Computed values

## Bi1 K2 La1 Te4 [P2/m]
DFT-HSE06 results
calculated electronic band gap: 2.09 eV

## Si2 Sr1 [R-3m]
DFT-PBEsol results
electron-phonon resistivity at 300 K: 26.4 μΩ·cm

## As1 Cl5 Fr2 [I4mm]
DFT-PBEsol results
remark: without LO-TO splitting
highest phonon wavenumber at q = 0 (without LO–TO splitting): 359 cm-1

## Al1 Sr1 Zn3 [I4mm]
PET-OMat-S (machine-learned potential) results
modulus of rigidity (Hill average): 16.38 GPa
Hill-averaged Young's modulus: 43.75 GPa
C11: 75.17 GPa
C12: 13.46 GPa
C13: 41.89 GPa
C33: 58.07 GPa

## ordered LiMg0.5Zn0.5N [R3m]
PET-MAD-S 1.6+D3(BJ) (machine-learned potential) results
compression modulus: 115 GPa

## As1 C2 P1 Ti4 [P-6m2]
DFT-HSE06 results
calculated electronic band gap: 0.00 eV

## As2 Ba1 Sc2 [I4/mmm]
DFT-r2SCAN results
electron-phonon resistivity at 300 K: 95.6 μΩ·cm

## CaAuSi [P-6m2], on the lattice of SrAuSi
DFT-HSE06 results
DOS near EF (about ±0.2 eV): 0.378 states/eV per atom
⟨vF⟩: 8.050 10⁵ m/s

## B2 CsI
DFT (LDA) results
volume per atom: 42.9 Å³ per atom
lab value: volume 47.62 Å³/atom (diffraction)

## Cu3 Ni1 [Pm-3m], constrained to the NiPt3 lattice
HSE12s results
remark: doubtful
frequency of the lowest Γ-point optical mode (negative values denote imaginary frequencies): 117.5 cm-1

## Pt5 Re1 [Cmmm]
DFT-r2SCAN results
remark: without LO-TO splitting
highest phonon wavenumber at q = 0 (without LO–TO splitting): 188 cm-1

## Hf1 In1 Pd6 [P4/mmm]
DFT-PBEsol results
volume per atom: 15.6 Å³ per atom

## Pd1 Sc2 Zn1 [Immm]
DFT-PBEsol results
volume per atom: 17.7 Å³ per atom

## WSiO4 [I41md]
DFT-HSE06 results
volume per atom: 9.3 Å³ per atom

## Zr4MoAl3 [I4/mmm]
PET-OMat-S (machine-learned potential) results
frequency of the lowest Γ-point optical mode (negative values denote imaginary frequencies): 125.6 cm-1

## Li3Tl [Fm-3m], +1% biaxial strain in the (111) plane
HISS results
frequency of the lowest Γ-point optical mode (negative values denote imaginary frequencies): 177.6 cm-1